First-principles data

compound; symmetry; system; functional; remark; theoretical electronic band gap [eV]; experiment
C2 Ta1 Ti1 V1; C2, no. 5; -; HSE12s; -; 0.0; -
Cs1 N2 Ta1; I-42d, no. 122; -; MS-B86bl; -; 2.3; Cs1 N2 Ta1 (Fd-3m): band gap 2.2 eV (powder, diffuse reflectance)
Au2 H1 P1 S4; P1, no. 1; fixed Ag₂HPS₄ cell; HSE06 hybrid DFT; -; 2.0; -
Al5 P2 Sb3; Imm2, no. 44; -; HISS+SOC; -; 1.5; -
Nb1 Ni1 Si1; P4/nmm, no. 129; -; DFT-LDA; -; 0.0; -
Pb2Zn2STe3; Pm; -; HSE06 hybrid DFT; -; 1.1; -
Cd1 Cs1 O4 Rb1 Zn2; Cm, no. 8; -; DD-RSH-CAM; -; 4.0; -
S4 Se1 Sn1; P2/m, no. 10; at 4 GPa; HSE06 hybrid DFT; -; 1.4; -
Cd4 Mg1 O5; I4/m, no. 87; +2% biaxial strain parallel to (100); HSE06 hybrid DFT; -; 1.3; -
Co1 La2 Ni1 O6; R-3, no. 148; -; AM05; -; 0.0; -
Sc2Te3; C2/c; -; TASK; -; 0.7; -
Cu1 Ni1 Te1; F-43m, no. 216; biaxially strained by -3% in the (001) plane, cell otherwise fixed; HSE06 hybrid DFT; -; 0.0; -
Al1 Ca1 Ga2 Zn1; I-4m2, no. 119; biaxially strained by +3% in the (001) plane, cell otherwise fixed; HSE06 hybrid DFT; -; 0.0; -
Cu4 Ge1 Se6 Si1; Cm, no. 8; -; DFT (PBEsol); -; 0.0; -
In7PAs6; R3m; at 8 GPa; HSE06 hybrid DFT; -; 1.1; -
Al1 C1 Zr2; R-3m, no. 166; fixed Zr₂GaC cell; LAK; -; 0.0; -
TiCu2Ga; F-43m; -; LAK; -; 0.0; -
IrPt2Ag; Pmmm; -; HSE06 hybrid DFT; -; 0.0; -
PdIn; P213; -; HSE06 hybrid DFT; -; 0.0; PdIn (B2, Pm-3m): band gap 0 eV (a metal, no gap)
Mg3 Se2 Te2 Zn1; Amm2, no. 38; -; HSE06 hybrid DFT; -; 2.4; -
S4 Se2 Ti2 Zr1; P3m1, no. 156; -; r2SCAN meta-GGA; doubtful: the gap is so narrow that the bands may be crossed or inverted; 0.1; -
Mg1 Nb2 Ni3; P4/mmm, no. 123; -0.8% biaxial strain parallel to (001); HSE06 hybrid DFT; -; 0.0; -
Ga1 In2 Na3 O6; P-31m, no. 162; -; GW (G0W0@r2SCAN); -; 4.1; -
O9 Pb1 Si4; C2, no. 5; -; HSE06 hybrid DFT; -; 4.9; -
S1 Se2 Sn5 Te2; R3m, no. 160; -; B3PW91; doubtful: the cells may differ in a second way, such as a distortion that only some of them made, so their differences needn't come from the stated change; 0.6; -
Al1 As3 In3 Sb1; Pmm2, no. 25; at 0.5 GPa; HSE06 hybrid DFT; -; 0.5; -
Al1 In1 Se3; Cc, no. 9; -; HSE06 hybrid DFT; -; 2.1; -
Cu2 In2 S1 Se4 Zn1; Cm, no. 8; -; r2SCAN meta-GGA; -; 0.2; -
Ta2ZnGa3; R-3m; -; WC; -; 0.0; -
Hf1 S1 Se1; P3m1, no. 156; -; HSE12s; -; 1.4; -
Pt1 Rh3; I4/mmm, no. 139; -; HISS; -; 0.0; -
Al3 N1 P2; P3m1, no. 156; -; DFT (PBEsol); doubtful: the gap is so narrow that the bands may be crossed or inverted; 0.0; -